{"formula": "tetragonal BaFeP", "sg": "P4/nmm", "case": "(100) face, 5.7 Å slab", "xc": "DFT-HSE06", "remark": "doubtful: it includes the strain energy of another functional's geometry", "surface energy [J/m2]": 0.18}
{"formula": "hexagonal B4FeNb", "sg": "P6/mmm", "case": "Ni_Fe, 1 of 4 replaced", "xc": "DFT-r2SCAN", "remark": "doubtful: a missing or small moment may come from starting with too little spin, or none", "substitution energy [eV]": -0.06}
{"formula": "rhombohedral BrCsF6", "sg": "R-3m", "case": "(11-20) face, 5.8 Å slab", "xc": "DFT-PBEsol", "surface energy [J/m2]": 0.07}
{"formula": "CoNiPtCu4", "sg": "C2/c", "xc": "DFT-r2SCAN", "net magnetic moment [μB/atom]": 0.36}
{"formula": "B2 SbU", "measured": "SbU (Fm-3m): volume 29.45 Å³/atom (diffraction)", "xc": "MACE-MPA-0 (machine-learned potential)", "volume [Å³/atom]": 25.9}
{"formula": "monoclinic La3Pt2Zn4", "sg": "C2/m", "xc": "DFT-r2SCAN", "density of states within about 0.4 eV of the Fermi level [states/eV per atom]": 0.697}
{"formula": "rhombohedral Mo4NbTa2Ti", "sg": "R-3m", "case": "(11-20) face, 4.5 Å slab", "xc": "DFT-HSE06", "work function [eV]": 4.61}
{"formula": "rhombohedral Ca2Pt3Rh", "sg": "R-3m", "case": "Ir_Pt, 1 of 12 replaced", "xc": "WC", "density of states within about 0.4 eV of the Fermi level [states/eV per atom]": 0.500}
{"formula": "CoTiRhSe4", "sg": "Cm", "xc": "MACE-MPA-0 (machine-learned potential)", "remark": "without LO-TO splitting", "highest zone-center phonon frequency [cm-1]": 265}
{"formula": "rhombohedral Ga3HfZn3", "sg": "R-3m", "case": "Pb_Ga, 1 of 12 replaced", "xc": "vdW-DF3-opt2", "remark": "doubtful: it includes the strain energy of another functional's geometry", "substitution energy [eV]": 1.01}
{"formula": "FeTeO3F", "sg": "P21/c", "case": "(001) surface, 6.2 Å film", "xc": "DFT-PBEsol", "remark": "not the ground state", "electron affinity [eV]": 4.85}
{"formula": "tetragonal Bi2O2Se", "sg": "I4/mmm", "case": "C_Se, 1 of 5 replaced", "xc": "DFT-HSE06", "calculated widest gap near the Fermi level [eV]": 1.297, "calculated gap between filled and empty levels [eV]": 1.297}
{"formula": "InP", "case": "Ti_In, 1 of 16 replaced", "measured": "undoped InP (F-43m): band gap 1.35 eV (300 K)", "xc": "DFT-HSE06", "remark": "doubtful", "calculated widest gap near the Fermi level [eV]": 0.804}
{"formula": "orthorhombic InN7Sc4Y2", "sg": "Imm2", "xc": "DFT-r2SCAN", "calculated widest gap near the Fermi level [eV]": 0.804, "calculated gap between filled and empty levels [eV]": 0.804}
{"formula": "tetragonal BaPRu", "sg": "P4/nmm", "case": "(100) face, 8.1 Å slab", "xc": "HSEsol+SOC", "calculated band gap [eV]": 0.00}
{"formula": "tetragonal CrTa3W4", "sg": "P4/mmm", "case": "vanadium substituting for W (14-fold site), 1 of 16 replaced", "xc": "DFT-PBEsol", "substitution energy [eV]": 0.04}